Computed values

With DFT-r2SCAN, we obtain for gadolinium vanadate (No. 141) a bulk modulus K of 134 GPa. In experiments on it, the bulk modulus is 114.6 GPa (powder, ultrasonic measurements).
Calculations on CoAl3 (No. 63) (treated as non-magnetic) with DFT-r2SCAN yield a bulk modulus K of 134 GPa.
With DFT-r2SCAN, we obtain for Cu3HgTeI3 (No. 160) a bulk modulus K of 37 GPa.
With r2SCAN+rVV10, we obtain for AuNb2S4 (No. 166) a bulk modulus K of 66 GPa.
With r2SCAN+rVV10, we obtain for LiIn5Se8 (F-43m) a bulk modulus K of 55 GPa.
With DFT-r2SCAN, we obtain for CsSc4As2Te3 (No. 187) a bulk modulus K of 55 GPa.
With DFT-r2SCAN, we obtain for Ru2TiAl (No. 123) a bulk modulus K of 227 GPa.
With DFT-r2SCAN, we obtain for Ge2Ir3O10 (No. 65) a bulk modulus K of 281 GPa.
With DFT-r2SCAN, we obtain for LiPtAl2 (No. 225) a bulk modulus K of 137 GPa.
Calculations on CsCa2Cu9As5 (No. 187) with DFT-PBEsol yield a bulk modulus K of 72 GPa.
Calculations on ordered Mg1.25Cd0.75HfO4 (No. 5) with DFT-r2SCAN yield a bulk modulus K of 144 GPa.
With DFT-r2SCAN, we obtain for Co6Sn2N (No. 225) a bulk modulus K of 185 GPa.